| compound | space group | case | theory | remark | result | expt. |
|---|---|---|---|---|---|---|
| Al4C2Ge | R3m | - | DFT (LDA) | - | ΔHf 0.2 eV per atom | - |
| monoclinic magnesium cadmium zinc oxide (MgCdZnO3) | #4 | - | vdW-DF-C09 | doubtful: it includes the strain energy of another functional's geometry | ΔHf -1.9 eV per atom | - |
| hexagonal Co-Cu compound CoCu | #187 | - | PW91 | - | total magnetic moment per atom 0.8 μ_B/atom | - |
| tin(II) oxide | - | isolated sheet, in-plane uniaxial ε = +2.25%, ⊥ shortest lattice translation, other dimensions kept constant | DFT (LDA) | - | ionization potential (IP) 5.5 eV | - |
| rhombohedral ordered RuGe0.25Si0.75 | #146 | - | DFT-r2SCAN | - | volume per atom 13 Å³/atom | - |
| hexagonal europium vanadium germanide (EuVGe3) | #194 | - | PBE+U | - | ΔHf -0.4 eV per atom | - |
| ordered Hf0.5Zr0.5Se2 | - | isolated sheet, uniaxial Δa/a0 = +3% at fixed transverse dimensions, with a the shortest lattice vector | DFT-HSE06 | - | calculated direct band gap 1.188 eV | - |
| orthorhombic Th-Au compound ThAu | #63 | biaxial ε∥ = -1.5%, (001) plane | r2SCAN+D4 | - | electronic density of states near the Fermi level (within about 0.2 eV) 1.001 states/eV per atom; average Fermi velocity 3.381 10⁵ m/s | - |
| ZrTi2N3 | I4/mmm | +2% biaxial strain in the (001) plane | PET-MAD-S 1.6 (machine-learned potential) | - | volume per atom 11 Å³/atom | - |
| Mn2STe | P-6m2 | +3.6% shear strain between [11-20] and [0001] | PET-OMat-S (machine-learned potential) | - | E(ε) − E(0) 2.075 meV atom⁻¹; shear stress τ 0.964 GPa | - |
| Al5InN6 | P-3m1 | +5.4% shear strain between [1-100] and [0001] | DFT (LDA) | - | average nearest-neighbor distance 2.016 Å; shortest bond length from N to its first coordination sphere 1.986 Å; longest N–X distance (X = first-shell neighbor) 2.313 Å | - |
| vanadium(IV) sulfide | - | isolated sheet | MACE-MPA-0 (machine-learned potential) | without LO-TO splitting | highest-frequency Γ mode without LO–TO splitting 368 cm^-1 | - |
| hexagonal lanthanum antimonide (La5Sb3) | #193 | - | DFT-PBE | - | density ρ 6.663 g/cm³; average nearest-neighbor distance 3.261 Å; lattice constant a 9.561 Å; lattice parameter c 6.673 Å; mean distance between the antimony site and the 11 closest atoms 3.517 Å | a = 9.42, c = 6.62 Å (D8_8) |
| hexagonal La2SSe2 | #187 | biaxially strained by +2.4% in the (10-10) plane, cell otherwise fixed | HSE06@PBE | - | calculated direct band gap 2.438 eV | - |
| GeGaSbSe4 | I-4m2 | - | DFT-PBEsol | - | density ρ 5.781 g/cm³; average nearest-neighbor distance 2.598 Å; lattice constant a 5.567 Å; lattice parameter c 10.75 Å; mean distance between the gallium site and the 6 closest atoms 2.697 Å | - |
| rhombohedral gallium aluminum oxide (GaAlO3) | #148 | +2.4% strain applied along the [0001] axis | DFT-PBE | - | mean lateral strain ε_lat -0.458 % | - |
| tungsten platinum sulfide (WPtS4) | - | isolated sheet | GFN1-xTB (tight binding) | - | electronic density of states near the Fermi level (within about 0.2 eV) 0.255 states/eV per atom | - |
| hexagonal barium copper telluride (Ba2CuTe3) | #174 | - | DFT-PBE | - | electronic density of states near the Fermi level (within about 0.2 eV) 0.958 states/eV per atom | - |
| orthorhombic ordered W0.5Mo0.5N | #44 | +1.2% strain applied along the [010] axis | DFT-PBE | - | electronic density of states near the Fermi level (within about 0.4 eV) 0.562 states/eV per atom; E(ε) − E(0) 2.490 meV atom⁻¹; axial stress under uniaxial loading (tensile positive) 6.474 GPa | - |
| tetragonal tungstia | #113 | - | DFT-PBE | - | volume per atom 14 Å³/atom | WO3 (P21/c): volume 13.22 Å³/atom (diffraction) |
| orthorhombic hafnium tungsten titanium oxide (HfWTi2O8) | #65 | - | DFT-PBEsol | doubtful | volume per atom 11 Å³/atom | - |
| rhombohedral nickel bismuth tin oxide (NiBi2SnO6) | #146 | - | PBEsol0 | - | largest local magnetic moment (spin contribution) 1.717 Bohr magnetons | - |
| rhombohedral indium gallium selenide (InGaSe3) | #155 | - | DFT-r2SCAN | - | calculated bandgap energy 0.0 eV | - |
| MnP-type platinum monosilicide | - | biaxial ε∥ = +2%, (100) plane | DFT-PBEsol | - | longest Pt–X distance (X = first-shell neighbor) 2.968 Å; out-of-plane strain normal to (100) -1.739 % | - |
| trigonal ordered Cd0.5Zn0.5S | #156 | - | DFT-PBEsol | - | total-energy difference E − E_Pm 4.31 meV atom⁻¹ | - |
| cubic Fe-Ni compound Fe7Ni | #229 | - | DFT-PBE | - | volume per atom 12 Å³/atom | - |
| zinc-blende Sn0.5Ge0.5 | - | - | DFT-PBEsol | - | density ρ 5.555 g/cm³; average nearest-neighbor distance 2.648 Å; lattice constant a 6.116 Å; shortest interatomic distance involving Sn 2.648 Å | - |
| trigonal tin hafnium molybdenum sulfide (SnHf2MoS8) | #156 | - | rVV10 | - | electronic density of states near the Fermi level (within about 0.4 eV) 0.227 states/eV per atom | - |
| monoclinic Ga2NSb | #6 | - | DFT-PBEsol | - | density ρ 6.352 g/cm³; average nearest-neighbor distance 2.176 Å; lattice constant a 5.966 Å; lattice parameter b 3.267 Å; lattice parameter c 14.93 Å; conventional unit cell angle β 98.54 deg | - |
| trigonal yttrium aluminum silicide (YAl2Si2) | #164 | at 6 gigapascals | SevenNet-0 (machine-learned potential) | - | minimum optical phonon frequency ω_min at the Γ point (imaginary modes negative) 133.2 cm^-1 | - |
| brookite titanium(IV) oxide | - | biaxially strained by +2.4% in the (001) plane, cell otherwise fixed | rigid-ion Morse (force field) | - | E(ε) − E(0) 17.50 meV atom⁻¹; avg. in-plane stress (+ = tension) 10.31 GPa | - |
| PbSi2Ge3 | F222 | - | DFT-r2SCAN | - | electronic density of states near the Fermi level (within about 0.4 eV) 0.087 states/eV per atom | - |